Q: What does PET-OMAD-S (machine-learned potential) give for LiHS [Ama2]?
A: The mean atomic volume is 15.1 Å³ per atom.
Measurements on LiHS (Ama2) find a volume of 15.90 Å³/atom (diffraction).

Task: estimate the r2SCAN+SOC result for Bi2Sn3P6 [R3m].
Answer: mean atomic volume 22.6 Å³ per atom

Task: estimate the MACE-MPA-0 (machine-learned potential) result for Ba2IrO4 [I4/mmm, #139].
Answer: mean atomic volume 16.0 Å³ per atom

Q: What does optB88-vdW give for HfPdCuSi2 [I-4m2, #119]?
A: The mean atomic volume is 15.1 Å³ per atom.

Q: What does PET-OMAD-S (machine-learned potential) give for NbIr3 [Pm-3m, #221] (+2% uniaxial strain along [111])?
A: The mean atomic volume is 14.8 Å³ per atom.
In experiments on unstrained NbIr3 (Pm-3m), the volume is 14.72 Å³/atom (diffraction).

Task: estimate the PBEsol result for Sr2RuZnO6 [I4/m, #87].
Answer: mean atomic volume 12.0 Å³ per atom

Task: estimate the PET-MAD-S 1.6 (machine-learned potential) result for CuZr2 [C2/m, #12].
Answer: mean atomic volume 19.5 Å³ per atom
In experiments on CuZr2 (I4/mmm), the volume is 19.33 Å³/atom (diffraction).

Task: estimate the r2SCAN result for WRuCu2 [I-4m2, #119].
Answer: mean atomic volume 13.1 Å³ per atom